NbCoZn (P-62m) by DFT (r2SCAN) → enthalpy of formation -0.08 eV per atom
BaCaCuSb₂ (Cmc2₁) by r2SCAN+rVV10 → Sb 5p PDOS per atom integrated over occupied states 4.6, barycentre of the filled part of the Sb 5p band referenced to the Fermi energy -1.68 eV
Eu5Cd2Sb5F (Cmcm) by r2SCAN+rVV10 → atomic volume 28.1 A^3/atom; vs measured: volume 29.02 Å³/atom (120 K, diffraction)
Li₃PmBi₂S₆ (C2/m) by hybrid DFT (HSE06) (remark: 4f levels left out) → theoretical minimum direct energy gap 2.90 eV
Ba₄InBi (C2/c) by DFT (r2SCAN) → avg. Bader vol. (Ba) 42.2 Å^3, avg. Bader vol. (In) 57.2 Å^3, avg. Bader vol. (Bi) 68.2 Å^3
Rb2TeSe4 (C2/m) by r2SCAN+rVV10 → electric field gradient V_zz at Se 49.0 ×10²¹ V/m², selenium electric field gradient (EFG) asymmetry parameter 0.78
La₈CoSn₂ (C2/m) by DFT (r2SCAN) → absolute local spin moment on Co including SOC 0.43 Bohr magnetons
La₄Pt₅Au₂ (P2/m) by DFT (r2SCAN) → avg. Bader charge (La) 1.65 e, avg. Bader charge (Pt) -0.98 e, avg. Bader charge (Au) -0.85 e
Cs₃La₂BiSe₆ (C2/m) by r2SCAN+rVV10 → absolute value of eQV_zz/h at the bismuth nucleus 66.5 MHz, highest ν_NQR(Bi) 11.1 MHz
AlRhIrO₆ (P3̄1c) by DFT (r2SCAN) → absolute local spin moment on Rh including SOC 0.40 Bohr magnetons, absolute local spin moment on Ir including SOC 0.65 Bohr magnetons, absolute local spin moment on O including SOC 0.20 Bohr magnetons, net spin moment μ_S from a spin-orbit calculation 2.69 μB per formula unit
K8PuO6 (R-3) by r2SCAN+rVV10 → shear modulus G 6.0 GPa, tensile modulus 16.2 GPa, Poisson's coefficient ν 0.36, density 2.96 g/cc, bulk modulus B 17.4 GPa, A_U 29
K₃Ag₂CdCl₉ (P3̄m1) by r2SCAN+rVV10 → interband imaginary permittivity ε″ at 0.5 eV 21, interband imaginary permittivity ε″ at 0.75 eV 13, interband imaginary permittivity ε″ at 1 eV 6.2, interband imaginary permittivity ε″ at 1.25 eV 2.4, interband imaginary permittivity ε″ at 1.5 eV 2.4, interband imaginary permittivity ε″ at 2 eV 0.46
Zr₂V₃Mn (R3̄m) by DFT (r2SCAN) → Zr 4d PDOS at E_F (states/eV/Zr atom) 0.70, V 3d PDOS at E_F (states/eV/V atom) 0.75, Mn 3d PDOS at E_F (states/eV/Mn atom) 0.30
BaCu₂Ga₂Al (Cmcm) by DFT (r2SCAN) → interband imaginary permittivity ε″ at 0.5 eV 35, interband imaginary permittivity ε″ at 0.75 eV 21, interband imaginary permittivity ε″ at 1 eV 30, interband imaginary permittivity ε″ at 1.25 eV 39, interband imaginary permittivity ε″ at 1.5 eV 32, interband imaginary permittivity ε″ at 2 eV 26
Zr₃Sn₄Sb₂ (C2) by DFT (r2SCAN) → Sn–Sn nearest-neighbor distance 2.98 angstrom, Zr–Sb nearest-neighbor distance 2.99 angstrom, Zr–Sn nearest-neighbor distance 3.00 angstrom
BaCa3Se4 (P63/mmc) by r2SCAN+rVV10 → enthalpy of formation -2.31 eV per atom